DFT results

At the LDA level, a two-dimensional (2D) nanosheet of 3R-MoSe2 (3 layers) (remark: doubtful) shows a conduction band minimum below the vacuum level of 4.10 eV.
At the HSEsol level, a (10-10) slab of trigonal Cu2InAlO4 [#164] (13.3 Å film) shows an IP of 5.64 eV.
At the LDA level, monoclinic ZnCd2Sn3O6 [#8] shows a hole conductivity effective mass (directional harmonic mean) of 0.310 m0.
At the LDA level, a neutral Cu vacancy in AlCu [P4/mmm] (32-atom cell) shows a density of states N(E) averaged over approximately EF ± 0.4 eV of 0.281 states/eV per atom.
According to PBE0, a hafnium dopant on a tantalum site (Hf_{Ta}) in ferroelectric LiTaO3 (12.5% Hf) has a calculated electronic gap between occupied and empty levels of 0.000 eV, a total spin magnetic moment of the cell of 1 μB and a maximum site-projected spin moment of 0.151 μB.
At the rVV10 level, a tantalum dopant on a tungsten site (Ta_{W}) (site 1 of 3) in monoclinic W3MoSe7Te [#8] (1 in 6) shows a substitutional energy of -0.60 eV.
According to LDA, a sheet of 1T-SnSe2 [P-3m1] (2 layers) has an IP of 6.09 eV.
At the PBEsol level, Ga2AlAs3 [Imm2] shows an a-axis length of 4.023 Å, a lattice constant b of 12.07 Å and a cell length c of 5.687 Å.
According to PBEsol, a (110) slab of cubic LiAlH4 [#215] (11.3 Å film) has a surface energy σ of 0.16 J/m2.
At the r2SCAN level, tetragonal Li6VBr4Cl4 [#139] shows a total magnetic moment per atom of 0.20 μ_B/atom.
According to MACE-MPA-0 (machine-learned potential), the (110) surface of Re2AlB2 [Cmmm] (11.7 Å film) has a surface energy σ of 2.57 J/m2.
According to r2SCAN+D3(BJ)-ATM, a (001) slab of trirutile Li2TiF6 (13.6 Å film) has a surface energy σ of 0.40 J/m2.
At the PBEsol level, a (11-20) slab of trigonal ordered PbS0.5Se0.5 [#156] (7.6 Å film) shows a mean nearest-neighbour (NN) spacing of 2.731 Å, a film thickness measured between the outermost atomic centers of 5.096 Å and a minimum interatomic distance of 2.657 Å.
According to PBE, a (110) film of CoFe (about 8 Å thick, with Ti for the outermost Fe) has a work function φ of 4.25 eV.
As measured, Si (Fd-3m) has a shear modulus of 68.1 GPa (Voigt average of single-crystal constants), a Young's modulus of 169 GPa (single crystal, bulk crystal), a C11 of 165.7 GPa (single crystal, 293 K, ultrasonic), a C12 of 63.9 GPa (diamond, 300 K), a C44 of 79.6 GPa (diamond, single crystal, pure) and a Poisson's ratio of 0.22 (298 K). At the GFN1-xTB (tight binding) level, Si shows a modulus of rigidity (Hill average) of 47.10 GPa, a Hill-averaged Young's modulus of 119.0 GPa, an elastic tensor component C11 of 129.4 GPa, an elastic tensor component C12 of 61.35 GPa, an elastic tensor component C44 of 58.55 GPa and a ν_VRH of 0.264.
According to r2SCAN, a neutral Sn vacancy (site 1 of 3) in Au5CuSn6 [P-3m1] (36-atom cell) has a density of states N(E) averaged over approximately EF ± 0.4 eV of 0.347 states/eV per atom.
According to PBEsol, a (110) slab of cubic BeAlB [#216] (3.5 Å film) (remark: doubtful) has a density of states N(E) averaged over approximately EF ± 0.2 eV of 0.195 states/eV per atom.
At the PBEsol level, the (11-20) surface of RhPt [R-3m] (8.2 Å film) shows a surface energy σ of 2.55 J/m2.
According to r2SCAN, a neutral lanthanum-on-aluminum antisite defect (La_{Al}) in cubic Li2LaAl [#225] (32-atom cell, from the pure elements) (remark: doubtful: it includes the strain energy of another functional's geometry) has an E_f of 2.69 eV.
At the r2SCAN level, an indium dopant on a tin site (In_{Sn}) (site 1 of 2) in rhombohedral CdZnSn2O6 [#146] (1 in 8) shows a calculated widest gap in the density of states around EF of 1.885 eV and a calculated electronic gap between occupied and empty levels of 0.000 eV.
At the PBE0@PBE level, a sheet of SnGeSe2 [P21/m] (1 layer) shows a conduction band minimum below the vacuum level of 3.50 eV.
According to EAM (force field), a (110) slab of tetragonal Ta2W [#123] (4.6 Å film) has a surface energy σ of 2.09 J/m2.
According to PBE, a (110) surface slab of InBi (about 10 Å thick) has an a-axis length of 4.846 Å, a lattice constant b of 6.854 Å, a mean nearest-neighbour (NN) spacing of 2.949 Å and a vertical distance between the top and bottom atoms of 7.924 Å.
According to LDA, a (010) slab of monoclinic ordered Cd0.5Zn0.5O [#8] (8.5 Å film) (remark: doubtful: it includes the strain energy of another functional's geometry) has a surface energy σ of 1.17 J/m2.
According to PBEsol, a (100) slab of orthorhombic ordered Si1.5Ge0.5C [#44] (9.4 Å film) has an IP of 5.31 eV.
In experiments on SiO2 (amorphous), the ionisation energy is 9.4 eV. According to LDA, the (100) surface of alpha-cristobalite SiO2 [P43212] (5.1 Å film) has an IP of 8.86 eV.
At the r2SCAN level, a zirconium dopant on a strontium site (Zr_{Sr}) in cubic SrCd [#221] (6.25% Zr) shows a density of states N(E) averaged over approximately EF ± 0.4 eV of 0.697 states/eV per atom.
According to r2SCAN, an iodine dopant on a sulfur site (I_{S}) (site 1 of 3) in trigonal TaMoS3Se [#156] (1 in 12) has a density of states N(E) averaged over approximately EF ± 0.4 eV of 0.224 states/eV per atom.
According to HSE06, a (001) slab of rocksalt RbBr (13.6 Å film) has a conduction band minimum below the vacuum level of 1.26 eV.
At the PET-OMat-S (machine-learned potential) level, orthorhombic Fe2CoNiB2 [#42] (remark: without LO-TO splitting) shows a highest Γ-point phonon frequency of 530 cm-1.
At the HSE06@PBE level, a (11-20) slab of trigonal In2GaAlN4 [#156] (5.1 Å film) shows an IP of 6.04 eV.
Experimentally, TiO2 (I41/amd) has a volume of 11.36 Å³/atom (diffraction). At the optB88-vdW level, anatase TiO2 shows a volume per atom of 11.6 Å^3/atom.